Calculated properties

ScAlO3 perovskite (Pnma), (1 0 0) face, 5.2-Å-thick slab / HSE06 / theoretical smallest direct gap: 4.598 eV
chalcopyrite CdSiSb2, (1 1 0) face, 4.5-Å-thick slab / HSE06 / theoretical smallest direct gap: 1.062 eV
Cu2CdGeSTe3 (Cm), (0 1 0) face, 4.2-Å-thick slab / HSE06 / theoretical smallest direct gap: 2.010 eV
ordered Ba0.5Ca0.5As (P-6m2) / HSE06 / theoretical smallest direct gap: 1.100 eV / hole mass (harmonic mean over directions): 0.644 m_e
BiSb3Se4Te2 (Cm) / HSE03 / theoretical smallest direct gap: 0.913 eV
AgZnGaSe3 (Cm), (0 1 0) face, 6.0-Å-thick slab / N12-SX / theoretical smallest direct gap: 2.508 eV
TlCdInBr6 (P312), (11-20) face, 14.0-Å-thick slab / HSE06 / theoretical smallest direct gap: 3.879 eV
CuSnBiTe3 (P2_1/m), (0 1 0) face, 8.5-Å-thick slab / HSE06 / theoretical smallest direct gap: 1.565 eV
ThNCl (P4/nmm), (1 0 1) face, 10.5-Å-thick slab / HSE12+SOC / theoretical smallest direct gap: 4.413 eV
CsVO3 (Pbcm), (0 1 0) face, 12.1-Å-thick slab / HSE06 / theoretical smallest direct gap: 4.571 eV
KYO2 (P63/mmc), (11-20) surface, 8.6 Å film / PBEsol / theoretical smallest direct gap: 2.061 eV
TiSn3S3Se5 (Pm), two-dimensional structure, 1 monolayer / r²SCAN+D3(BJ) / theoretical smallest direct gap: 0.641 eV
CaF2-type UN2, (1 1 1) face, 18.1-Å-thick slab / HSE06 / theoretical smallest direct gap: 1.776 eV
ordered Mg0.5Hg0.5Te (I-42d), (1 1 0) face, 6.8-Å-thick slab / PBEsol / theoretical smallest direct gap: 1.522 eV
RbAgF2 (R-3m) / HSE03 / theoretical smallest direct gap: 5.120 eV
Cd3Hg2S3Se2 (C2), (1 0 0) face, 4.7-Å-thick slab / r2SCAN / theoretical smallest direct gap: 2.553 eV
KSrBr3 (Cmcm) / vdW-DF-C09 / theoretical smallest direct gap: 4.383 eV
cubic BaF2, (1 1 0) face, 8.7-Å-thick slab / HISS+SOC / theoretical smallest direct gap: 8.205 eV; vs measured: bulk BaF2 (Fm-3m): smallest direct gap 11.0 eV (far-UV reflectance)
LiLa2O3H (Immm), (010) surface, 3.7 Å film / PBEsol / theoretical smallest direct gap: 3.381 eV
Sn2ZrF8 (C2/m), sheet, 1 layer / HSE06 / theoretical smallest direct gap: 5.790 eV
HgGeSe (Pmn2_1), (1 1 0) face, 6.6-Å-thick slab / HSE06 / theoretical smallest direct gap: 1.370 eV
LuPO4 (I41/a) / WC / theoretical smallest direct gap: 5.705 eV; vs measured: LuPO4 (I41/amd): optical gap 8.6 eV (host exciton creation energy)
Pb2SnS3, (100)-cut slab, ~8 Å thick ({110} of the parent cubic lattice) / HSE06 / theoretical smallest direct gap: 1.736 eV
BaCaBiBr (R-3m), (10-11) face, 13.5-Å-thick slab / HISS / theoretical smallest direct gap: 2.337 eV
Cu2HgGeSTe3 (Cm), (0 1 0) face, 4.2-Å-thick slab / r2SCAN / theoretical smallest direct gap: 1.266 eV
Pb3S2Se (P2_1/m), (1 0 0) face, 14.6-Å-thick slab / HSE06 / theoretical smallest direct gap: 1.225 eV
AgTeI (C2/m), (1 0 0) face, 10.9-Å-thick slab / r2SCAN / theoretical smallest direct gap: 0.499 eV
K2NaBi (P6_3/mmc) / HISS / theoretical smallest direct gap: 0.624 eV
Zn3S2Te (P6_3mc), (10-10) face, 3.4-Å-thick slab / HSE06 / theoretical smallest direct gap: 2.036 eV
KHSeO3 (P-1), (0 0 1) face, 11.7-Å-thick slab / HSE06 / theoretical smallest direct gap: 5.883 eV
MgCdSSe (Pmn2_1) / LDA / theoretical smallest direct gap: 1.147 eV
AgZnInSe3 (Cm), (0 1 0) face, 6.2-Å-thick slab / PBEsol / theoretical smallest direct gap: 1.136 eV